DFT results

## ordered MgS0.6Se0.4 (Cm), ε_biax = -2.4% in the (001) plane
r2SCAN meta-GGA results
remark: without LO-TO splitting
highest Γ-point phonon frequency: 381 cm^-1

## GaBNAs (P-6m2), at 1.5 GPa
rev-vdW-DF2 results
remark: without LO-TO splitting
highest Γ-point phonon frequency: 916 cm^-1

## Ga3Au4 (I4/mmm)
r2SCAN meta-GGA results
remark: without LO-TO splitting
highest Γ-point phonon frequency: 233 cm^-1

## KClF2 (R-3m)
r2SCAN meta-GGA results
remark: without LO-TO splitting
highest Γ-point phonon frequency: 461 cm^-1

## Cs2GeF2Cl4 (I4/mmm), ε_biax = +2% in the (001) plane
DFT (PBEsol) results
remark: without LO-TO splitting
highest Γ-point phonon frequency: 582 cm^-1

## HfCu2BaS4 (I222), -2.4% [100] uniaxial strain
r2SCAN meta-GGA results
remark: without LO-TO splitting
highest Γ-point phonon frequency: 374 cm^-1

## Nb2HfTe6 (P-31m)
r2SCAN+D3(BJ) results
remark: without LO-TO splitting
highest Γ-point phonon frequency: 236 cm^-1

## Ca3WO6 (P21/c)
PET-OMat-S (machine-learned potential) results
remark: without LO-TO splitting
highest Γ-point phonon frequency: 770 cm^-1
measured: highest zone-centre phonon 811 cm⁻¹ (powder, Raman)

## 1T-silicon ditelluride (P-3m1), +2% [11-20] uniaxial strain
BEEF-vdW results
remark: without LO-TO splitting
highest Γ-point phonon frequency: 295 cm^-1

## SrPtPb3 (I4mm), at 5 GPa
r2SCAN meta-GGA results
remark: without LO-TO splitting
highest Γ-point phonon frequency: 169 cm^-1

## Al6SbAs5 (Cm), at the lattice parameters of Ga6SbAs5
r2SCAN meta-GGA results
remark: without LO-TO splitting
highest Γ-point phonon frequency: 420 cm^-1

## Ag3SO4F (P-43m)
r2SCAN meta-GGA results
remark: without LO-TO splitting
highest Γ-point phonon frequency: 1053 cm^-1

## NaK3Se4O10 (Pm)
MACE-MPA-0+D3(BJ) (machine-learned potential) results
remark: without LO-TO splitting
highest Γ-point phonon frequency: 818 cm^-1

## Al3In4P6Sb (Cm), sheared by +3% between the [001] and [010] axes
PET-OMAD-S (machine-learned potential) results
remark: without LO-TO splitting
highest Γ-point phonon frequency: 422 cm^-1

## cubic cadmium peroxide
DFT (PBEsol) results
remark: without LO-TO splitting
highest Γ-point phonon frequency: 862 cm^-1

## Zn3Mg2Se4Te (R3m), ε = -3.6% along [1-100], all other strain components zero
HSE06 hybrid DFT results
remark: without LO-TO splitting
highest Γ-point phonon frequency: 351 cm^-1